Calculated properties

Crystal & Space group & measured & Functional & Calculated band gap [eV] \\
\hline
YKS$_2$ & R-3m & YKS2 (R-3m): band gap 4.01 eV (doped, band edge in photoluminescence excitation) & DFT-HSE06 & 3.29 \\
Pb2CrO5 & C2/m & Pb2CrO5 (C2/m): band gap 2.2 eV (film, spectral photoconductivity) & DD-RSH-CAM with spin-orbit coupling & 3.46 \\
GaSrP & Cmcm & - & DFT-HSE06 & 0.00 \\
Zn$_2$TeO$_5$ & C2/c & - & QSGW & 5.14 \\
K$_3$SbTe$_3$ & P2$_1$3 & - & DFT-HSE06 & 2.39 \\
Ba$_2$SiTe$_4$ & P2$_1$/m & - & HSE06+D3 & 1.66 \\
CdGeSbAs & Cc & - & DFT-HSE06 & 0.29 \\
BaTa$_2$O$_6$ (barium metatantalate) & P-31m & BaTa2O6 (orthorhombic): band gap 4.1 eV & r²SCANh & 5.76 \\
In$_2$BiSe$_4$I & Pnma & - & DFT-HSE06 & 2.14 \\
Ga2Se5 & C2/m & - & G0W0 with spin-orbit coupling & 1.80 \\
MnGeBr$_4$ & C2/m & - & DFT-HSE06 & 3.43 \\
SnZnCu$_2$TeSe$_3$ & Cm & - & DFT-HSE06 & 0.53 \\